{"formula": "RbO3Br(11-20)", "sg": "R3m", "case": "12.3 Å film", "xc": "PBE0@PBE", "calculated VBM–CBM gap [eV]": 6.4}
{"formula": "SiGeC2", "sg": "P4/mmm", "xc": "PBEsol", "calculated VBM–CBM gap [eV]": 0.0}
{"formula": "layered perovskite LiLaTiO4", "xc": "r2SCAN", "calculated VBM–CBM gap [eV]": 2.8}
{"formula": "Ga2TeSe", "sg": "P63mc", "case": "sheet, 4 layers", "xc": "HSE06@PBE", "calculated VBM–CBM gap [eV]": 1.0, "experiment": "GaTe0.5Se0.5 (alloy, monoclinic, C2/m): band gap = 1.8 eV (nanostructure, photoluminescence)"}
{"formula": "Ni3Al2Sb2(010)", "sg": "Cm", "case": "7.9 Å film", "xc": "r2SCAN", "calculated VBM–CBM gap [eV]": 0.0}
{"formula": "Pb4TeSe3", "sg": "Pm-3m", "xc": "PBEsol", "remark": "doubtful: the gap is so narrow that the bands may be crossed or inverted", "calculated VBM–CBM gap [eV]": 0.0}
{"formula": "GaN(10-10)", "case": "11.2 Å film", "xc": "GLLB-SC", "calculated VBM–CBM gap [eV]": 2.9, "experiment": "bulk GaN (wurtzite, P63mc): band gap = 3.44 eV (300 K)"}
{"formula": "Pb3Sn2GeP6", "sg": "P31m", "xc": "PBEsol0", "calculated VBM–CBM gap [eV]": 1.8}
{"formula": "In2AlSb2As(100)", "sg": "Imm2", "case": "6.6 Å film", "xc": "PBE", "remark": "doubtful: the gap is so narrow that the bands may be crossed or inverted", "calculated VBM–CBM gap [eV]": 0.1}
{"formula": "CuPt-ordered GaAlAs2", "sg": "R3m", "xc": "HSE06@PBE", "calculated VBM–CBM gap [eV]": 1.6}
{"formula": "Mg2SnSiN4", "sg": "Pc", "xc": "HSE06@PBE", "remark": "doubtful: the k-points may have missed a band edge, or a crossing of bands", "calculated VBM–CBM gap [eV]": 3.5}
{"formula": "YSc3InN5(110)", "sg": "I4mm", "case": "4.6 Å film", "xc": "PBE", "calculated VBM–CBM gap [eV]": 0.9}